Simulation summary

| compound | symmetry | case | method | result | experiment |
|---|---|---|---|---|---|
| KTlTeF6 | P42/mmc | at 3 GPa | DFT-LDA | a-axis length 5.774 angstrom; c lattice constant 8.053 angstrom; density 6.002 g/cm³; average distance from each atom to its closest neighbor 2.232 angstrom; average first-shell bond length around the F site 2.056 angstrom | - |
| CdSnO₃ | C2/m | - | GGA-PBEsol | a-axis length 13.89 angstrom; b-axis length 3.277 angstrom; c lattice constant 6.295 angstrom; density 6.712 g/cm³; average distance from each atom to its closest neighbor 2.043 angstrom; β angle of the conventional unit cell 105.4 degrees | CdSnO3 (perovskite type, Pnma): density 7.615 g/cm³ (X-ray cell volume) |
| SnZnO₂ | C2/m | - | rev-vdW-DF2 | a-axis length 6.074 angstrom; b-axis length 3.501 angstrom; c lattice constant 11.79 angstrom; density 5.808 g/cm³; average distance from each atom to its closest neighbor 2.107 angstrom; β angle of the conventional unit cell 99.66 degrees | - |
| β-LiGaO₂ | - | (010) biaxial strain, ε = -1% | GGA-PBE | a-axis length 5.408 angstrom; b-axis length 6.493 angstrom; c lattice constant 5.035 angstrom; density 4.082 g/cm³; average distance from each atom to its closest neighbor 1.898 angstrom; shortest bond length from Li to its first coordination sphere 1.985 angstrom | LiGaO2 (beta, orthorhombic, Pna21): a = 5.406, b = 6.38, c = 5.013 Å (Pna2_1 setting, X-ray powder diffraction, on the paper's own axes); unstrained LiGaO2 (orthorhombic, class 2mm, Pna21): density 4.19 g/cm³ |
| PdNi₃Ge₄ | Pm | at p = 1.5 GPa | GGA-PBE | a-axis length 5.489 angstrom; b-axis length 3.506 angstrom; c lattice constant 5.952 angstrom; density 8.306 g/cm³; average distance from each atom to its closest neighbor 2.389 angstrom; shortest bond length from Ni to its first coordination sphere 2.325 angstrom | - |
| Hf2SnSiO8 | I-4m2 | - | GGA-PBE | a-axis length 6.771 angstrom; c lattice constant 6.422 angstrom; density 7.125 g/cm³; average distance from each atom to its closest neighbor 1.853 angstrom; shortest bond length from Si to its first coordination sphere 1.658 angstrom; first-shell Si bond distance (max.) 1.658 angstrom | - |
| cubic KNbO₃ | - | uniaxial strain ε = -1.6% along [111] | GGA-PBE | a-axis length 4.009 angstrom; density 4.639 g/cm³; average distance from each atom to its closest neighbor 2.167 angstrom; shortest bond length from O to its first coordination sphere 2.005 angstrom; first-shell O bond distance (max.) 2.005 angstrom; average transverse strain 0.443 % | unstrained KNbO3 (cubic perovskite, Pm-3m): density 4.634 g/cm³ (calculated from crystal structure); unstrained KNbO3 (perovskite, Pm-3m): a = 4.02 Å (cubic perovskite cell) |
| Rb₃Ni₂O₄ | Cc | - | PBE+U | a-axis length 11.69 angstrom; b-axis length 6.091 angstrom; c lattice constant 10.48 angstrom; β angle of the conventional unit cell 123.4 degrees | - |
| Mo₂Co | Fm-3m | at p = 4.5 GPa | GGA-PBEsol | a-axis length 5.628 angstrom; density 9.348 g/cm³; average distance from each atom to its closest neighbor 2.437 angstrom; shortest bond length from Co to its first coordination sphere 2.437 angstrom; first-shell Co bond distance (max.) 2.437 angstrom; volume change -1.886 % | - |
| L10 AuCu | - | - | GGA-PBE | a-axis length 2.832 angstrom; c lattice constant 3.742 angstrom; density 14.42 g/cm³; average distance from each atom to its closest neighbor 2.740 angstrom | a = 2.8, c = 3.67 Å (diffraction); AuCu (tetra-auricupride, P4/mmm): density 15.03 g/cm³ |
| fluorite HfO₂ | - | at p = 8 GPa | GGA-PBE | a-axis length 5.022 angstrom; density 11.04 g/cm³; average distance from each atom to its closest neighbor 2.175 angstrom; shortest bond length from Hf to its first coordination sphere 2.175 angstrom; first-shell Hf bond distance (max.) 2.175 angstrom; volume change -2.935 % | HfO2 (cubic, Fm-3m) at ambient pressure: a = 5.125 Å, density 10.43 g/cm³ |
| TmZrSb | I4/mmm | uniaxial strain ε = +2.4% along [110] | GGA-PBEsol | a-axis length 4.323 angstrom; c lattice constant 16.19 angstrom; density 8.388 g/cm³; average distance from each atom to its closest neighbor 3.052 angstrom; shortest bond length from Tm to its first coordination sphere 3.088 angstrom; first-shell Tm bond distance (max.) 3.159 angstrom | unstrained TmZrSb (I4/mmm): a = 4.174 Å (powder X-ray diffraction) |